Compound & Space group & System & Theory & Remark & Average volume per atom [Å³ per atom] & experiment \\
\hline
Ta$_2$NbN$_3$ & P$\bar{6}$, no. 174 & under biaxial strain of +2% in the (10$\bar{1}$0) plane & PET-MAD-S 1.6 (machine-learned potential) & - & 12 & - \\
Hf1 Nb1 O4 & P2₁/m, monoclinic & - & SevenNet-l3i5 (machine-learned potential) & doubtful: it relaxed to a cell whose proportions differ from the given one's by over 8% & 11 & - \\
SnWO$_5$ & Pmn2$_1$, no. 31 & [001] axis strained uniaxially by +2.4% & PBE & - & 15 & - \\
In$_2$PAs & I$\bar{4}$2d, no. 122 & [001] axis strained uniaxially by +1% & PBE & - & 28 & - \\
wurtzite InSb & P63mc & - & BLYP & - & 39 & InSb (F-43m): volume 33.85 Å³/atom (diffraction) \\
L12 FePd$_3$ & Pm$\bar{3}$m, no. 221 & - & PBEsol & - & 14 & - \\
ε-dititanium nitride & - & under biaxial strain of +1% in the (001) plane & GFN1-xTB (tight binding) & - & 12 & unstrained Ti2N (P42/mnm): volume 12.37 Å³/atom (diffraction) \\
InAlO3 & R32 & -3.6% biaxial strain in the (10-10) plane & LDA & - & 10 & - \\
M′-neodymium tantalate & - & - & PBEsol & - & 13 & NdTaO4 (C2/c): volume 13.12 Å³/atom (diffraction) \\
rutile SnO2 & P42/mnm & +0.8% uniaxial strain along [001] & PBEsol & - & 12 & unstrained SnO2 (P42/mnm): volume 11.97 Å³/atom (diffraction) \\
HfZr$_2$SnO$_8$ & I$\bar{4}$, no. 82 & - & PBEsol & - & 11 & - \\
SnCSi2O8 & P3m1 & - & PBEsol & - & 17 & - \\
L10 NiCu & P4/mmm, no. 123 & under biaxial strain of -1.6% in the (001) plane & LDA & - & 10 & - \\
zirconium disulfide & P4$_2$/nmc, no. 137 & - & PBEsol & - & 20 & - \\
TaW$_2$Mo$_3$N$_6$ & P3m1, no. 156 & under biaxial strain of +0.75% in the (11$\bar{2}$0) plane & PBEsol & - & 12 & - \\
InAlAsSb & Pmm2, no. 25 & under biaxial strain of +2.4% in the (001) plane & PBE & - & 30 & - \\